Simulation summary

compound	space group	case	method	remark	result	experimental value
Ga2In2AsPSb2	P2	2 + 2 superlattice	DFT-PBEsol	-	formation energy -0.13 eV per atom	-
L12 Ni3Mn	-	-	DFT (LDA)	-	volume 10.3 Å³ per atom	volume 11.60 Å³/atom (diffraction)
In3AgLa	I4mm	-	DFT-PBEsol	-	bulk modulus 68 GPa	-
MnAsTe2	R-3m	1 + 1 superlattice	TM	-	density of states within about 0.4 eV of the Fermi level 0.742 states/eV per atom; spin polarisation near the Fermi level -49.68 %; largest spin moment on one atom 3.950 μB	-
Cu2NiCo	Imm2	-	DFT (r2SCAN)	doubtful: it includes the strain energy of another functional's geometry	formation energy 0.09 eV per atom	-
ordered Ir2Si0.5Ge0.5	P21/c	2 + 2 superlattice	PET-OMat-S (machine-learned potential)	-	shear modulus (Hill average) 94.12 GPa; Young's modulus (Hill average) 251.4 GPa; Poisson's ratio (Hill average) 0.336; longitudinal speed of sound in a polycrystal 4.736 km/s; transverse speed of sound in a polycrystal 2.356 km/s; elastic Debye temperature 325.1 K	-
Sc2CdO	R-3m	-	DFT-PBEsol	-	elastic constant C33 188.5 GPa; elastic constant C44 45.17 GPa; highest zone-centre vibration of the computed cell 437.4 cm⁻¹; Poisson's ratio (Hill average) 0.289; longitudinal speed of sound in a polycrystal 5.498 km/s; transverse speed of sound in a polycrystal 2.993 km/s	-
Ag4SiGeS2Te4	Cm	2 + 2 superlattice	DFT-PBEsol	-	formation energy -0.09 eV per atom	-
PtPdSi	P4/nmm	-	DFT-PBEsol	-	density of states within about 0.4 eV of the Fermi level 0.226 states/eV per atom	-
NiCoTa4	Cmme	1 + 1 superlattice	PET-OMat-S (machine-learned potential)	-	volume 15.6 Å³ per atom	-
NaLaNiCuAs2	P-6m2	2 + 2 superlattice	DFT-PBEsol	-	bulk modulus 56 GPa	-
Os2Y	Fd-3m	-	HISS	-	density of states within about 0.4 eV of the Fermi level 0.682 states/eV per atom	-